Calculated properties

| formula | space group | case | functional | remark | result | measured |
|---|---|---|---|---|---|---|
| Sc3GaO6 | R3 | constrained to the In3GaO6 lattice | PBEsol | - | calculated minimum direct band gap 4.043 eV | - |
| In2AsSb | R3m | - | PBE | - | volume per atom 33.3 Å3/atom | - |
| ScBiO3 | P63/mmc | - | PET-MAD-S 1.6 (machine-learned potential) | - | volume per atom 15.3 Å3/atom | ScBiO3 (C2): volume = 13.73 Å³/atom (diffraction) |
| GeSiC2 | P3m1 | - | PET-MAD-S 1.6 (machine-learned potential) | - | volume per atom 11.1 Å3/atom | - |
| GaSe | - | sheet, +1.5% biaxial strain in its plane | vdW-DF2 | - | electron affinity 5.07 eV | - |
| PtNiAl3 | P3m1 | at 4 GPa | PBEsol | - | volume per atom 14.4 Å3/atom | - |
| beta-cobalt | - | - | SevenNet-0 (machine-learned potential) | - | G_H 56.43 GPa; Hill Young's modulus E_H 146.8 GPa; elastic constant C11 168.5 GPa; elastic constant C12 99.45 GPa; elastic constant C44 78.41 GPa; ν (Hill average) 0.300 | Young's modulus = 199.7 GPa (β (fcc), 298 K), C11 = 225 GPa (298 K), C12 = 160 GPa (298 K), C44 = 92 GPa (298 K), Poisson's ratio = 0.337 (β (fcc), 298 K); Co (P63/mmc): shear modulus = 75 GPa |
| PtPdSi2 | Pmc21 | under biaxial strain of +3.6% in the (010) plane, other dimensions fixed | PBE | - | DOS near E_F (about ±0.2 eV) 0.270 states/eV per atom; direction-averaged in-plane stress σ_ip (positive for tension) 10.22 GPa | - |
| Tl2Te5 | I4/m | - | r2SCAN+rVV10 | - | incompressibility 21 GPa | - |
| rock-salt LiCl | Fm-3m | +2% biaxial strain in the (111) plane | PBEsol | - | ΔE vs. the undeformed cell 2.656 meV atom⁻¹; direction-averaged in-plane stress σ_ip (positive for tension) 1.426 GPa | - |
| aluminum niobate | Pnc2 | ε_biax = -2.25% in the (100) plane | r2SCAN | - | calculated minimum direct band gap 3.795 eV | - |
| Co4GaAlO7 | P63/mmc | - | PBE+U | - | formation energy per atom -1.81 eV per atom | - |
| SnSiO4 | C2 | [010] axis strained uniaxially by +1.5% | LDA | - | volume per atom 16.8 Å3/atom | - |
| InGa3Te2Se2 | P3m1 | ε_biax = -0.8% in the (0001) plane | PBE+D3(BJ) | - | softest optical mode frequency at q = 0 (negative if unstable) 18.14 cm^-1 | - |
| CaSi2 | P-3m1 | on the lattice of BaSi2 | PBE | doubtful: differences from other cells or methods may come from unequal k-meshes, smearings or other settings | softest optical mode frequency at q = 0 (negative if unstable) 111.0 cm^-1 | - |
| GaBP2 | R3m | +2% biaxial strain in the (0001) plane | GW (G0W0 from PBE) | - | calculated minimum direct band gap 1.729 eV | - |
| Pb2SbNbTe6 | P-3m1 | - | r2SCAN | - | DOS near E_F (about ±0.2 eV) 0.541 states/eV per atom | - |
| AuCuIn2Sn4 | P-3m1 | - | PBEsol | - | formation energy per atom -0.05 eV per atom | - |
| Sr2TiHfO6 | P4/mmm | - | PBE | doubtful | electron effective mass m* 0.69 m₀ | - |
| Ba3ZrSn2O9 | P4/mmm | at 4 GPa | PET-OMat-S (machine-learned potential) | - | volume per atom 14.5 Å3/atom | - |
| Ga2CO | P3m1 | - | LAK | - | DOS near E_F (about ±0.2 eV) 0.104 states/eV per atom | - |
| bismuth sodium titanate | P4mm | - | PBE | - | lattice constant a 5.365 Å; unit-cell parameter c 4.629 Å; density 5.279 g cm⁻³; average nearest-neighbor distance 1.959 Å | Na0.5Bi0.5TiO3 (alloy, rhombohedral perovskite, R3c): density = 6.01 g/cm³ (ceramic, X-ray density, powder XRD Rietveld) |
| WTe3O12 | Pmm2 | - | r2SCAN+rVV10 | doubtful: it includes the strain energy of another functional's geometry | formation energy per atom -1.08 eV per atom | - |
| pyrochlore La2Ti2O7 | Fd-3m | - | MS2 | - | calculated minimum direct band gap 3.303 eV | La2Ti2O7 (P21): optical gap = 4.0 eV |